Calculated properties

formula  symmetry  case  functional  remark  result  observed
L12 NbRh3  -  -1.5% biaxial strain in the (110) plane  PET-OMat-S (machine-learned potential)  -  atomic volume 14.5 Å^3/atom  unstrained NbRh3 (Pm-3m): volume = 14.43 Å³/atom (diffraction)
SrAl4O7  C2/c  +2% biaxial strain in the (001) plane  HSE  -  calculated energy band gap 5.29 eV  SrAl4O7 (C2/c): optical gap = 5.11 eV (powder, doped with 15% Dy3+, combustion synthesis, UV absorption)
hexagonal Ti3ZrC4  P-6m2  on the lattice of Hf3ZrC4  HSE  -  calculated energy band gap 0.00 eV  -
ScZnGaAl  Pmmm  -  GGA-PBEsol  without LO-TO splitting  highest Γ-point phonon frequency 322 cm-1  -
rhombohedral Zr3Bi2  R-3m  -  DFT-LDA  -  density of electronic states g(E) within roughly 0.2 eV on either side of the Fermi level 0.673 states/eV per atom  -
H4FeO2Br2  C2/m  -  LDA+U  -  bulk modulus 36 GPa  -
hexagonal CaCuAs  P6_3/mmc  -  MS0  -  density of electronic states g(E) within roughly 0.2 eV on either side of the Fermi level 0.116 states/eV per atom  -
trigonal RaCd2Sb2  P-3m1  at 6 GPa  DFT-LDA  -  calculated energy band gap 0.00 eV  -
orthorhombic Be4TeO3  Amm2  -  r²SCAN  -  formation energy from the elements -1.68 eV per atom  -
Rb3AlGa2O6  C2/m  -  MACE-MPA-0 (machine-learned potential)  -  formation energy from the elements -1.89 eV per atom  -
ZrO  P-62m  on the lattice of TiO  MS2  -  calculated energy band gap 0.00 eV  -
rhombohedral InBiS2  R-3m  -  r2SCANh  -  atomic volume 26.3 Å^3/atom  -
rhombohedral HfNbBN  R3m  -  GGA-PBEsol  -  bulk modulus 255 GPa  -
rhombohedral Ge5SSe3Te  R3m  -  HSEsol  -  calculated direct band gap 0.638 eV  -
PdSeO3  P21/m  -2.4% biaxial strain in the (001) plane, other dimensions held  DFT-LDA  -  calculated direct band gap 1.157 eV  -
tetragonal Pb3SnTi2O9  P4mm  -  MACE-MPA-0 (machine-learned potential)  -  bulk modulus 69 GPa  -
tetragonal LaNi2As2  I4/mmm  +1.5% biaxial strain in the (001) plane, other dimensions held  PBEsol+DMFT  -  largest screened d-shell local moment in the paramagnetic phase 0.051 μB; largest instantaneous d-electron local moment 0.979 μB; quasiparticle mass enhancement 1/Z 1.204  -
Zn2STe  P3m1  +3% uniaxial strain along [11-20]  HSE  without LO-TO splitting  highest Γ-point phonon frequency 324 cm-1  -
Fe2P  I4/mcm  -  WC  -  magnetic moment 0.96 μ_B/atom  Fe2P (hexagonal Fe2P type, P-62m): saturation moment per atom = 0.9567 μB (magnetisation)
TaW4Ti  Cmm2  -  EAM (force field)  -  VRH shear modulus G 103.9 GPa; Hill Young's modulus EH 271.2 GPa; Voigt-Reuss-Hill Poisson ratio ν_VRH 0.306; longitudinal wave velocity of the polycrystalline aggregate 4.783 km s⁻¹; transverse acoustic velocity vT in polycrystalline form 2.529 km s⁻¹; Debye temperature ΘD from the average sound velocity 331.1 K  -
orthorhombic GeMo3C3Sn  Amm2  -  GGA-PBEsol  -  formation energy from the elements 0.59 eV per atom  -
tetragonal Cs2O8IBr  I-4m2  +1.5% biaxial strain in the (001) plane  DFT-LDA  -  energy difference ΔE with respect to the unstrained lattice 1.227 meV/atom; ⟨σ∥⟩ (tension positive) 0.630 GPa  -
Al4SiC4  P63mc  +2.25% uniaxial strain along [11-20]  GGA-PBEsol  without LO-TO splitting  highest Γ-point phonon frequency 890 cm-1  -
hexagonal Fe3GaSi2  P6/mmm  +1.6% biaxial strain in the (0001) plane  HSE  -  density of electronic states g(E) within roughly 0.4 eV on either side of the Fermi level 0.297 states/eV per atom; largest normal-mode wavenumber at the simulation cell's Brillouin-zone center 423.0 cm-1; maximum local spin moment 2.684 μB; energy difference ΔE with respect to the unstrained lattice 6.909 meV/atom; ⟨σ∥⟩ (tension positive) 4.568 GPa  -